At the optB88-vdW level, indium niobate in P-4m2, #115 shows a mean atomic volume of 12 Å³/atom. In the lab, InNbO4 (P2/c) shows a volume of 11.96 Å³/atom (diffraction).

According to PBEsol, Tl2LiBiCl6 in P4/mmm (on the lattice of Cs2LiBiCl6) (remark: without LO-TO splitting) has a highest optical phonon frequency at Γ of 237 1/cm.

At the PET-OMAD-S (machine-learned potential) level, CdZnTe2 in R3m (on the lattice of HgZnTe2) (remark: without LO-TO splitting) shows a highest optical phonon frequency at Γ of 177 1/cm.

At the LDA level, Li2TaNbO6 in C2, #5 ((001) plane strained biaxially by -2.25%, remaining dimensions unchanged) shows a calculated minimum direct energy gap of 3.652 eV.

At the LDA level, RuPdAl2 in P4/mmm shows a mean atomic volume of 13 Å³/atom.

According to rSCAN, Al4P2AsSb in P-42m, #111 has an enthalpy of formation of -0.6 eV atom⁻¹.

At the PBE level, cubic germanium telluride in Fm-3m, #225 shows a mean atomic volume of 27 Å³/atom. In the lab, GeTe (Fm-3m) shows a volume of 27.27 Å³/atom (diffraction).

According to PBE, Cu2Ag5In3 in Pm, #6 (ε_biax = -3% in the (001) plane) has a mean atomic volume of 19 Å³/atom.

According to PBEsol, Ru2Co2NiSi10 in R3m (+2% biaxial strain in the (0001) plane) has a DOS within ~0.4 eV of E_F of 0.384 states/eV per atom, a strain-induced change in total energy of 9.607 meV per atom and an average in-plane stress (tensile positive) of 5.161 GPa.

At the PBE level, rutile hafnium oxide (pressure: 3 GPa) shows an ε_s of 27. When HfO2 (phase not stated) at ambient pressure is measured, the static permittivity is 24.

At the PBE level, YPdAlO4 in I4mm, #107 (remark: doubtful) shows a DOS within ~0.2 eV of E_F of 0.124 states/eV per atom.

At the PBE level, Pb2ZrHfO6 in P4mm shows an enthalpy of formation of -2.5 eV atom⁻¹.

According to revPBE, CoMn in R-3m, #166 ([11-20], [0001] shear strain component = +3.6%) has a total magnetic moment per atom of 0.5 μB/atom.

At the PBEsol level, delta′-dititanium nitride in I4_1/amd, #141 (ε_biax = +1% in the (100) plane) shows a lattice parameter c of 8.862 Å, a ρ_calc of 4.849 g/cc, a ⟨d_NN⟩ of 2.041 Å, a min. Ti–1NN distance of 2.041 Å, a distance from Ti to its farthest first-shell neighbor of 2.082 Å and a strain perpendicular to the (100) plane of -0.489 %. Experiment gives unstrained Ti2N (P42/mnm) a density of 4.91 g/cm³ (X-ray density). Experiment gives unstrained Ti2N (δ, I41/amd) a = 4.149, c = 8.786 Å.

At the LDA level, wurtzite indium phosphide in P6_3mc, #186 shows a bulk modulus B of 71 GPa. When InP (F-43m) is measured, the bulk modulus is 72.47 GPa.

At the PBEsol level, CdHgBe2S4 in P3m1 (-0.75% uniaxial strain along [0001]) shows a unit cell dimension a of 3.741 Å, a lattice parameter c of 12.65 Å, a ρ_calc of 4.973 g/cc, a ⟨d_NN⟩ of 2.225 Å, a min. Cd–1NN distance of 2.457 Å and a distance from Cd to its farthest first-shell neighbor of 2.470 Å.